First-principles data

Formula  Space group  System  Method  Remark  Result  measured
Sr3ZnTa2O9  P-3m1  -  r²SCAN  -  energy of formation -3.10 eV/atom  -
SrReO3  Pm-3m  spins: c  r2SCAN with spin-orbit coupling  -  inversion energy by r2SCAN (negative if inverted) 1.42 eV  -
monoclinic potassium amide  P2<sub>1</sub>/m  -  PBE  -  computed band gap 2.06 eV  -
TbTlF<sub>6</sub>  Amm2  -  HSE06  4f levels left out  computed least direct gap 4.31 eV  -
Cs2TiBr6  Fm-3m  -  HSEsol  -  net moment 0.00 μB/atom  -
orthorhombic silver(I) selenide  -  -  r2SCAN+rVV10  -  energy of formation -0.12 eV/atom  formation enthalpy -43 kJ/mol (298 K, thermochemical tables)
Na<sub>3</sub>VO<sub>4</sub> (trisodium vanadate)  Pmn2<sub>1</sub>  -  r²SCAN  -  shear modulus 17 GPa; Young's modulus 47 GPa  -
MnMgSi  P4/nmm  -  r²SCAN  -  volume 18.9 Å³/atom  -
Be<sub>4</sub>YKN<sub>4</sub>  I4/mcm  -  r2SCAN+rVV10  -  shear modulus 59 GPa; Young's modulus 147 GPa  -
Pd<sub>3</sub>Sb  Cmcm  -  r²SCAN  -  computed band gap 0.00 eV  -
SnNi<sub>2</sub>Zr<sub>2</sub>  P4<sub>2</sub>/mnm  -  r²SCAN  -  energy of formation -0.60 eV/atom  -
V4RhPtB4  Pmmm  -  r²SCAN  -  volume 10.2 Å³/atom  -
Rb<sub>3</sub>NiO<sub>6</sub>  C2/c  -  r2SCAN+U  -  density 3.40 g/cm³; energy above competing phases 33 meV/atom  -
FeCuBaF<sub>7</sub>  Imma  -  PBE  -  largest atomic moment 3.74 μB; magnetisation 0.28 T; size of the spin polarisation at Fermi level 100 %; lead of parallel spins over the best other order 46 meV per magnetic atom  -
KCaCl<sub>3</sub> (potassium calcium chloride)  R3c  -  r2SCAN+rVV10  -  volume 28.9 Å³/atom  -
HgSr<sub>2</sub>F<sub>6</sub>  Immm  -  an optimally tuned hybrid (PBE-based, with a spin-orbit correction)  -  computed excess of the least direct gap over the band gap, by the optimally tuned hybrid 0.03 eV  -
ZnNiMg  Imma  -  r²SCAN  -  density 5.81 g/cm³; energy above competing phases -74 meV/atom; cohesive energy 2.87 eV/atom; states at Fermi level 0.42 per eV per atom  -
Re<sub>4</sub>UB<sub>4</sub>  P4<sub>2</sub>/nmc  -  r²SCAN  -  density 15.80 g/cm³; energy above competing phases 188 meV/atom; cohesive energy 6.94 eV/atom; states at Fermi level 0.57 per eV per atom  -
RbCuBrCl2  I4/mcm  -  r2SCAN+rVV10  -  bulk modulus 24 GPa  -
Cs<sub>3</sub>As (caesium arsenide)  Pmmn  -  r²SCAN  -  energy of formation -0.40 eV/atom  -
Hg<sub>2</sub>TlBr<sub>5</sub>  P2<sub>1</sub>/m  -  r2SCAN+rVV10  -  computed least direct gap 2.49 eV  -
AlLi<sub>2</sub>NaF<sub>6</sub>  P4<sub>2</sub>/n  -  r2SCAN+rVV10  -  density 3.09 g/cm³; energy above competing phases 5 meV/atom; cohesive energy 4.82 eV/atom  -
cubic double perovskite barium magnesium tungstate  -  -  PBE  -  computed band gap 2.90 eV  -
A-site-ordered perovskite Co<sub>2</sub>LaBaO<sub>6</sub>  P4/mmm  -  r²SCAN  -  largest atomic moment 2.07 μB; magnetisation 0.50 T; size of the spin polarisation at Fermi level 43 %; lead of parallel spins over the best other order 17 meV per magnetic atom  saturation moment per atom 0.4 μB (5 K, SQUID magnetometry)